Computed values

* C2N4O4S3 (C2/c), -2% biaxial strain in the (001) plane: r²SCAN+rVV10 atomic volume 14.2 Å³ per atom [experiment: unstrained C2N4O4S3 (C2/c): volume 15.61 Å³/atom (293 K, diffraction)]
* Cd2Zn5S4Se3 (R3m): HSE06 atomic volume 22.8 Å³ per atom
* ZrPt4Au4 (I4/mmm): r2SCAN formation energy -0.36 eV per atom
* MnC18N5H16O4 (P-1), +4.5% uniaxial strain along [001]: mBEEF (remark: doubtful) effective mass of electrons 3.14 m_0
* C8H7NSe2 (P2_1): HISS calculated VBM–CBM gap 2.31 eV
* C10H18 (P21/c), at 0.5 GPa: rVV10 hole effective mass (harmonic mean over directions) 2.184 m_0
* Zn8SeTe7 (Pmm2): PBEsol bulk modulus 52 GPa
* Mg2Ir3Ga (R-3m), at the lattice parameters of Mg2Co3Ga: HSE06 calculated VBM–CBM gap 0.00 eV
* ZrSnSe2S2 (P-4), +2.4% biaxial strain in the (110) plane, other dimensions held: r2SCAN calculated lowest direct bandgap 1.343 eV
* MgPb3SnS5 (R3m): N12 calculated VBM–CBM gap 0.25 eV
* CdZn2SeTe2 (P3m1), under uniaxial strain of -0.75% in the [11-20] direction: Stillinger-Weber (force field) strain energy per atom 0.291 meV/atom, σ_uniaxial (tensile > 0) -0.453 GPa
* MnFeCo3Pd3 (P4mm): optB88-vdW calculated VBM–CBM gap 0.00 eV
* Ag2CdSiS2Se2 (C2): PBEsol longitudinal sound velocity v_l (polycrystalline) 3.975 km s⁻¹, S-wave velocity of the polycrystalline material 1.789 km s⁻¹, Debye temperature from elastic constants 210.8 K
* Ruddlesden-Popper La2CoO4 (I4/mmm): r2SCAN formation energy -2.99 eV per atom
* Mg3Pt3Ga2 (Immm): MS1 DOS within ~0.2 eV of E_F 0.274 states/eV per atom
* AuCu5 (P-62m): WC (remark: doubtful: it includes the strain energy of another functional's geometry) formation energy 0.00 eV per atom
* NbWTe5 (P2_1/m): r²SCAN+rVV10 DOS within ~0.4 eV of E_F 0.370 states/eV per atom
* Be4CdTe5 (I-4m2): PBEsol formation energy -0.32 eV per atom
* TeSe3O (P1), under uniaxial strain of +3% in the [010] direction: PBEsol atomic volume 24.4 Å³ per atom
* CrPt6Mn (P4/mmm): PBEsol+SOC magnetic moment per atom 0.84 μB per atom
* ZnMoSe4 (P2/c): AM05 formation energy -0.19 eV per atom
* Ta5W4Ni (P4/mmm): PBEsol+DMFT calculated VBM–CBM gap 0.00 eV
* HgZn4S5 (I-4): PET-OMat-S+D3(BJ) (machine-learned potential) shear modulus (VRH average) 29.12 GPa, VRH-averaged elastic modulus E 76.94 GPa, stiffness matrix element C11 102.9 GPa, stiffness matrix element C12 51.71 GPa, stiffness matrix element C13 60.33 GPa, stiffness matrix element C33 94.99 GPa
* CoNi (Pmma): EAM (force field) atomic volume 11.0 Å³ per atom